DFT results

| crystal | symmetry | system | experiment | method | remark | result |
|---|---|---|---|---|---|---|
| Sr₃Ca₂SnS₆ | P1, triclinic | gap: G0W0 | - | the Bethe-Salpeter equation (on r2SCAN's bands) | - | E(first bright exciton) − E(S1) 0.000 meV; offset above S1 of the lowest singlet exciton that is not optically dark 0.000 meV |
| Pb4B5P5O24 | C2 | - | - | r²SCAN | - | crystallographic density Dx 5.01 g/cc; formation energy with respect to competing phases 225 meV per atom; cohesive energy Ec 5.44 eV atom⁻¹ |
| CaAl₂Se₄ | R-3m, rhombohedral | - | - | HSE06+D3 | - | calculated bandgap energy 1.81 eV |
| cubic cesium europium trichloride | - | - | - | time-dependent LDA | - | energy loss at the strongest EEL peak by time-dependent density functional theory 22.0 eV |
| CsIF₂ | C2/m, monoclinic | - | - | r2SCAN+rVV10 | - | ΔHf -2.05 eV atom⁻¹ |
| potassium tetrahydridoborate | R3m, rhombohedral | - | KBH4 (P42/nmc): volume = 12.01 Å³/atom (diffraction) | r²SCAN | - | atomic volume 13.8 Å³/atom |
| Nb₄N₃ | P-3m1, trigonal | - | NbN0.75 (alloy, tetragonal, I4/mmm): density = 8.32 g/cm³ (300 K, 42.9 at.% N) | GGA-PBEsol | - | crystallographic density Dx 8.31 g/cc; DOS at the Fermi level 0.44 per eV per atom |
| GeTeSe | I2₁2₁2₁, orthorhombic | - | - | r2SCAN+rVV10 with independent particles and r2SCAN+rVV10's gap, where absorption reaches 1 per μm | by direct transitions alone, 0.86 eV above the indirect gap | photon energy at α = 1 × 10⁴ cm⁻¹ 1.68 eV |
| Nb5Ni4P4 | I4/m | - | - | r2SCAN+rVV10 | - | max. eigenvalue of the ωp tensor 2.60 eV; difference between the maximum and minimum plasma frequencies 0.28 eV |
| thiospinel CuIr₂S₄ | Fd-3m, cubic | - | - | r²SCAN | - | line resistivity at 8 nm linewidth and 300 K (square cross-section, r2SCAN) 170.1 micro-ohm cm |
| CdIn₄I₂Br₄ | P4/mnc, tetragonal | - | - | an optimally tuned hybrid with spin-orbit coupling | - | calculated bandgap energy 2.16 eV |
| lead bromide chloride | Pnma, orthorhombic | - | - | r²SCAN | - | atomic volume 28.1 Å³/atom |
| AcPd₂Cd₂ | I4/mmm, tetragonal | - | - | r²SCAN | - | ΔHf -0.63 eV atom⁻¹ |
| Ag₂SiP₂ | Ibam, orthorhombic | - | - | HSE | - | calculated bandgap energy 0.12 eV |
| ordered SnSe₀.₅S₀.₅ | Pmc2₁, orthorhombic | - | - | HSE06+D3 | - | calculated bandgap energy 0.75 eV |
| NaBaI3 | Pnma | - | - | r²SCAN | - | total magnetic moment per atom 0.00 μB per atom |